First-principles data

compound & space group & system & theory & computed bandgap energy [eV] & observed \\
\hline
Ag2SiTeSe2 & Cmc21 & - & LAK & 1.39 & - \\
trigonal ordered CdSe$_{0.5}$S$_{0.5}$ & P3m1 & SL with (m, n) = (1, 1) & DD-RSH-CAM & 1.96 & - \\
orthorhombic PbS$_{2}$ & Pnnm & - & r2SCANh & 1.25 & - \\
rhombohedral Ca$_{4}$CdSnPb & R3m & SL with (m, n) = (1, 1) & OFR2 & 0.00 & - \\
monoclinic Cs$_{2}$BiSbTe$_{4}$ & Pm & SL with (m, n) = (2, 2) & DFT-HSE06 & 1.17 & - \\
2H-YCuO2 & P63/mmc & - & BEEF-vdW & 2.69 & YCuO2 (phase not stated): optical gap = 3.5 eV \\
tetragonal Cr$_{4}$BC & P4/mbm & SL with (m, n) = (2, 2) & DFT-HSE06 & 0.00 & - \\
tetragonal ordered ZnS$_{0.5}$Se$_{0.5}$ & I$\bar{4}$2d & - & GW (G0W0 from HSE06) & 3.27 & - \\
tetragonal AgAu & P4/nmm & SL with (m, n) = (4, 4) & DFT-PBEsol & 0.00 & - \\
Co2Cu3Pd3 & Pmmn & 2 + 2 superlattice & HISS & 0.00 & - \\
rhombohedral TiVN$_{2}$ & R$\bar{3}$m & SL with (m, n) = (2, 2) & DFT-r2SCAN & 0.00 & - \\
orthorhombic Cu$_{5}$Pt$_{5}$InPb & Pmm2 & SL with (m, n) = (2, 2) & DFT-HSE06 & 0.00 & - \\
trigonal Cs$_{2}$MoBr$_{6}$ & P$\bar{3}$m1 & - & DFT-r2SCAN & 0.00 & - \\
hexagonal PdPtNi$_{6}$ & P$\bar{6}$m2 & SL with (m, n) = (1, 1) & DFT-PBEsol & 0.00 & - \\
Ti5V & P-62m & - & revTPSS & 0.00 & - \\
rhombohedral Hf$_{2}$GaC & R3m & - & optB88-vdW & 0.00 & - \\
monoclinic Sr$_{2}$Cu$_{2}$AlGaN$_{2}$ & P2$_{1}$/m & SL with (m, n) = (2, 2) & DFT-HSE06 & 0.00 & - \\
Mn2CoRhZn4 & No. 123 & 2/2 superlattice & PBEsol+DMFT & 0.00 & - \\
tetragonal Sr$_{4}$CaCdN$_{2}$Bi$_{2}$ & P4/mmm & SL with (m, n) = (2, 2) & DFT-r2SCAN & 0.00 & - \\
monoclinic CoNi$_{3}$Al$_{2}$ & Cm & - & DFT-r2SCAN & 0.00 & - \\
rhombohedral Al$_{2}$PBi & R$\bar{3}$m & - & DFT-HSE06 & 0.00 & - \\
monoclinic La$_{2}$Y$_{2}$PTeSe$_{2}$ & Pm & SL with (m, n) = (1, 1) & DFT-r2SCAN & 0.00 & - \\
RbK2Cu3P2 & R-3m & - & DFT (LDA) & 1.27 & - \\
cubic CaTiO3 & Pm-3m & - & DFT-r2SCAN & 2.33 & CaTiO3 (Pnma): band gap = 3.2 eV (powder, 295 K, UV-vis absorption) \\